trigonal ditantalum silicide in P-3m1; PBEsol; volume 17 Å^3/atom
tetragonal B3N2P in I-4m2, (100) biaxial strain, ε = -1%; PBEsol; volume 7 Å^3/atom
monoclinic Mo2NbW in P2/m; MACE-MPA-0 (machine-learned potential); volume 16 Å^3/atom
wurtzite carborundum, (10-10) biaxial strain, ε = +4.5%; PET-OMAD-S (machine-learned potential); volume 11 Å^3/atom [measured: unstrained SiC (P63mc): volume 10.34 Å³/atom (diffraction)]